Calculated properties

At the r²SCAN level, ordered Cd0.1Zn0.9 (space group No. 38) ((001) in-plane biaxial strain of -1.5%) shows a longest Zn–X distance (X = first-shell neighbor) of 3.300 Å and a strain along the (001) plane normal of 3.213 %.

According to PBE+D4, SrCaCu2Sb2 (space group P-3m1) (+2% uniaxial strain along [0001], other dimensions held) (remark: doubtful) has a density of states within about 0.2 eV of the Fermi energy of 0.088 states/eV per atom.

At the PBE level, ordered Sn0.5Ge0.5Pb4 (space group No. 160) shows a theoretical VBM–CBM gap of 0.00 eV.

According to revTPSS, BiNbTe4 (space group No. 11) (under an applied pressure of 3 GPa) has a density of states within about 0.4 eV of the Fermi energy of 0.590 states/eV per atom.

At the PBE+U level, AuCoGd3 (space group No. 12) shows a largest atomic spin magnetic moment of 7.090 μB.

According to PBEsol, BaHf2O6Sr (space group No. 123) (remark: doubtful) has a hole conductivity effective mass (directional harmonic mean) of 1.214 m_e.

At the PET-OMAD-S (machine-learned potential) level, CsCl-type TlBr (space group Pm-3m) shows a V/N of 30.0 A^3/atom. Experimentally, TlBr (Pm-3m) has a volume of 31.52 Å³/atom (diffraction).

According to MACE-MPA-0 (machine-learned potential), SiGe (space group Pmma) (+2.4% biaxial strain in the (100) plane, other dimensions held) has a lowest zone-centre optic mode frequency (negative when imaginary) of 106.1 cm-1.

At the MACE-MPA-0 (machine-learned potential) level, P3Ru2 (space group No. 194) shows a stiffness matrix element C11 of 138.1 GPa, a stiffness matrix element C12 of 142.0 GPa, a stiffness matrix element C13 of 88.76 GPa, a stiffness matrix element C33 of 181.1 GPa and a stiffness matrix element C44 of -31.94 GPa.

According to PBE+D3(BJ), NbSe4V (space group No. 187) (keeping the VNbS4 lattice) has a net magnetic moment μ of 0.14 μ_B/atom.

According to PBEsol, Cl6CuDyRb2 (space group No. 225) has a net magnetic moment μ of 0.50 μ_B/atom.

At the RPBE level, TaNbN (space group P3m1) (+0.5% uniaxial strain along [0001]) shows a theoretical VBM–CBM gap of 0.00 eV.